Cd2HgZnS4 [No. 156] was studied in LDA (VWN), where its computed smallest direct gap equals 0.456 eV.
In experiments on unstrained BaTiO3 (tetragonal, P4mm), the smallest direct gap is 3.13 eV (single crystal, 298 K, from k^2 extrapolation, optical absorption edge). Within GW (G₀W₀@PBE), BaTiO3 [Amm2] (+1.5% biaxial strain in the (010) plane, other dimensions held) is found to have a computed smallest direct gap of 4.059 eV.
Within PBE0, ScGaAl2N4 [No. 111] (+2.25% [001]/[100] shear strain) is found to have a computed smallest direct gap of 5.378 eV.
Sn3S2Se4 [No. 12] (C2/m configuration, 33% heteroatomic pairs) was studied in HSE06@PBE, where its computed smallest direct gap equals 1.492 eV.
When BN (hexagonal (layered), P63/mmc) is measured, the smallest direct gap is 6.42 eV (film, 300 K, photocurrent excitation spectroscopy). Within DFT (r2SCAN), h-BN [No. 194] (biaxial ε_∥ = -2%, (0001) plane) is found to have a computed smallest direct gap of 4.354 eV.
Within DFT-PBEsol, Sn2F3I [No. 63] (-0.5% uniaxial strain parallel to [100]) is found to have a computed smallest direct gap of 2.350 eV.
Within DFT-PBE, ordered In0.5Al0.5Sb [No. 160] (-2% uniaxial strain parallel to [0001]) is found to have a computed smallest direct gap of 0.322 eV.
HfGeO4 [I41/a] (at 20 GPa) was studied in LAK, where its computed smallest direct gap equals 5.617 eV.
Within HSE06@PBE, Cd4Te3Se [P-43m] (+5.4% shear strain between [001] and [110]) is found to have a computed smallest direct gap of 1.161 eV.
Zr2Fe2AsI [No. 160] was studied in GW (G₀W₀@PBE), where its computed smallest direct gap equals 0.245 eV.
Measurements on LiInTe2 (chalcopyrite, I-42d) find a band gap of 1.46 eV. LiInTe2 [I4/mcm] was studied in HSE06+D3(BJ), where its computed smallest direct gap equals 1.325 eV.
Within DFT (r2SCAN), Si6Ge5C [No. 8] (+1.8% [001]/[010] shear strain) is found to have a computed smallest direct gap of 0.582 eV.